Task: estimate the DFT (PBEsol) result for orthorhombic ordered Mo0.75W0.25Si2(010) [Immm] (thickness t = 11.8 Å).
Answer: density of states within about 0.2 eV of the Fermi energy 0.408 states/eV per atom

Q: What does DFT (PBEsol) give for monoclinic SnGeSb2Te5(010) [Cm] (thickness t = 12.4 Å) (remark: doubtful: it includes the strain energy of another functional's geometry)?
A: The specific surface energy is 0.27 J/m².

Task: estimate the DFT-LDA result for trigonal ordered AlAs0.5Sb0.5(11-20) [P3m1] (thickness t = 8.4 Å).
Answer: CBM depth below vacuum 4.08 eV

Q: What does DFT (PBE) give for fcc rhodium(001) (thickness t = 9.5 Å) (remark: doubtful: it includes the strain energy of another functional's geometry)?
A: The specific surface energy is 2.35 J/m².

Q: What does DFT (PBEsol) give for bcc iron [Im-3m]?
A: The lattice parameter along the a axis is 2.787 Å.
Experiment gives it a = 2.87 Å (298 K).

Task: estimate the DFT (PBEsol) result for a phosphorus-for-arsenic substitution (P_As) in CuPt-ordered GaAs0.5Sb0.5 [R3m] (site fraction 1/7).
Answer: density of states within about 0.4 eV of the Fermi energy 0.044 states/eV per atom

Q: What does PBE+D3(BJ) give for hexagonal molybdenum vanadium sulfide (MoVS4) [P-6m2]?
A: The density of states within about 0.4 eV of the Fermi energy is 0.297 states/eV per atom, the spin polarisation in the vicinity of the Fermi level is -18.55 % and the largest atomic spin magnetic moment is 0.677 μB.

Q: What does PBEsol0 give for the (010) surface plane of monoclinic silver indium bismuth oxide (Ag3In2BiO6) [C2/m] (thickness t = 5.1 Å)?
A: The calculated energy band gap is 2.78 eV.

Task: estimate the DFT-LDA result for a 2D form of tin disulfide.
Answer: CBM depth below vacuum 5.41 eV

Q: What does DFT-LDA give for Bi substituting for Te in TaMoSe3Te [P3m1] (1 in 4) (remark: doubtful: it includes the strain energy of another functional's geometry)?
A: The substitution energy E_sub is 0.47 eV.

Q: What does optB88-vdW give for orthorhombic Cd4ZnS2Se3 [Imm2]?
A: The hole eff. mass (directional harmonic avg.) is 0.223 m_e.

Q: What does DFT (PBEsol) give for a barium-for-lanthanum substitution (Ba_La) (6-fold site) in monoclinic La3Ag4Sn4 intermetallic [C2/m] (site fraction 1/9)?
A: The lattice parameter along the a axis is 8.762 Å, the lattice parameter b is 15.61 Å, the c-axis lattice parameter is 4.706 Å, the average of the 6 shortest interatomic distances from the doping site is 3.378 Å and the volume change per atom is 1.254 %.

Task: estimate the revPBE+D3(BJ) result for a 2D form of rhombohedral InSbSeTe2 [R3m] (thickness of 2 layers).
Answer: valence band maximum below the vacuum level 5.13 eV

Q: What does rSCAN give for a 2D form of rhombohedral molybdenum disulfide (thickness of 2 layers) (remark: doubtful)?
A: The valence band maximum below the vacuum level is 5.74 eV.
When MoS2 (2H monolayer, P63/mmc) is measured, the ionisation energy is 6.02 eV (monolayer, UPS).

Task: estimate the MACE-MPA-0+D3(BJ) (machine-learned potential) result for hexagonal ordered GaS0.5Se0.5 [P-6m2].
Answer: cell volume per atom 23.5 Å^3/atom

Q: What does r2SCAN meta-GGA give for a carbon-for-nitrogen substitution (C_N) (next to 6 Zr) in cubic ordered Hf0.25Zr0.75N [Pm-3m] (site fraction 1/32)?
A: The lattice parameter along the a axis is 4.573 Å, the average of the 6 shortest interatomic distances from the doping site is 2.261 Å and the volume change per atom is 0.293 %.

Q: What does DFT-LDA give for a sheet of MnSnH3 [Cmcm] (2 layers) (remark: doubtful)?
A: The density of states within about 0.2 eV of the Fermi energy is 0.290 states/eV per atom.

Task: estimate the DFT (PBE) result for the (11-20) surface plane of hexagonal vanadium molybdenum nitride (VMoN2) [P-6m2] (thickness t = 7.1 Å).
Answer: specific surface energy 2.49 J/m²

Q: What does DFT-LDA give for triclinic TiBrCl3 [P1]?
A: The cell volume per atom is 23.5 Å^3/atom.

Task: estimate the GW (G₀W₀@PBE) result for CuAu-ordered Al0.5Ga0.5N.
Answer: calculated energy band gap 4.09 eV

Task: estimate the PBE+D3(BJ) result for neutral lithium at an interstitial site (Li_i) in tetragonal potassium telluride (K5Te3) [I4/m] (potassium-rich, 32 atoms/cell) (remark: doubtful: it includes the strain energy of another functional's geometry).
Answer: defect formation energy -1.13 eV

Task: estimate the PET-OMAD-S (machine-learned potential) result for a neutral selenium vacancy (V_Se) (site 2 of 3) in trigonal ordered WSe1.5Te0.5 [P3m1] (24-atom supercell, referenced to the pure elements) (remark: doubtful: it includes the strain energy of another functional's geometry).
Answer: defect formation energy 3.29 eV

Q: What does DFT (PBEsol) give for a sulfur-for-nitrogen substitution (S_N) (next to 2 Al and 4 Sc) in orthorhombic yttrium scandium aluminum nitride (YSc2AlN4) [Pmmm] (site fraction 1/16)?
A: The calculated ε(lowest unoccupied) − ε(highest occupied) is 0.000 eV.

Q: What does DFT-LDA give for the neutral oxygen self-interstitial (O_i) in rhombohedral hafnium zinc oxide (HfZnO3) [R32] (40-atom supercell, referenced to the pure elements) (remark: doubtful: it includes the strain energy of another functional's geometry)?
A: The defect formation energy is 0.29 eV.